Lattice constant a: theory against experiment

### ilmenite-type MnGeO3 (R-3)
| source | value | notes |
|---|---|---|
| DFT-PBEsol | 5.01 Å | calculated |
| PBE+U | 5.094 Å | calculated |
| DFT-r2SCAN | 5.017 Å | calculated |
| DFT-PBE | 5.07 Å | calculated |
| lab | 5.015 Å | ilmenite |

### cubic SrZrO3 (Pm-3m)
| source | value | notes |
|---|---|---|
| DFT-PBE | 4.173 Å | calculated |
| DFT (LDA) | 4.103 Å | calculated |
| DFT-r2SCAN | 4.15 Å | calculated |
| DFT-PBEsol | 4.13 Å | calculated |
| lab | 4.154 Å | cubic perovskite |

### TiZn2 (P63/mmc)
| source | value | notes |
|---|---|---|
| DFT-PBE | 5.079 Å | calculated |
| lab | 5.074 Å | hexagonal |

### BiAsO4 (I41/a)
| source | value | notes |
|---|---|---|
| DFT-r2SCAN | 5.096 Å | calculated |
| DFT-HSE06 | 5.092 Å | calculated |
| DFT-PBE | 5.159 Å | calculated |
| DFT-PBEsol | 5.107 Å | calculated |
| lab | 5.085 Å | X-ray powder diffraction |
| lab | 5.08 Å | tetragonal |

### Ca3Ni7B2 (R-3m)
| source | value | notes |
|---|---|---|
| DFT-PBE | 5.129 Å | calculated |
| lab | 5.157 Å | diffraction |

### TbTi2Ga4 (I4/mmm)
| source | value | notes |
|---|---|---|
| DFT-PBEsol | 6.674 Å | calculated |
| lab | 6.704 Å | YbMo2Al4 type |

### Nb3Tl (Pm-3n)
| source | value | notes |
|---|---|---|
| DFT-PBEsol | 5.277 Å | calculated |
| DFT-r2SCAN | 5.324 Å | calculated |
| lab | 5.297 Å | diffraction |

### Pb7F12Cl2 (P-6)
| source | value | notes |
|---|---|---|
| DFT-HSE06 | 10.37 Å | calculated |
| lab | 10.274 Å | diffraction |
| lab | 10.274 Å | single crystal, X-ray diffraction |
| lab | 10.267 Å | diffraction |

### ZnIn2S4 (R3m)
| source | value | notes |
|---|---|---|
| r2SCAN+D3(BJ) | 3.873 Å | calculated |
| lab | 3.87 Å | diffraction |

### TbCo2Si2 (I4/mmm)
| source | value | notes |
|---|---|---|
| DFT-PBEsol | 3.825 Å | calculated |
| lab | 3.901 Å | ThCr2Si2 type, powder, X-ray diffraction |
| lab | 3.896 Å | ThCr2Si2 type, powder |

### CeCoGe3 (I4mm)
| source | value | notes |
|---|---|---|
| DFT-r2SCAN | 4.287 Å | calculated |
| DFT-PBEsol | 4.254 Å | calculated |
| lab | 4.319 Å | BaNiSn3 type |
| lab | 4.32 Å | BaNiSn3 type |

### Mg2GdCu9 (P63/mmc)
| source | value | notes |
|---|---|---|
| PBE+U | 5.048 Å | calculated |
| lab | 5.02 Å | hexagonal, ordered CeNi3-derived, 300 K, powder x-ray diffraction |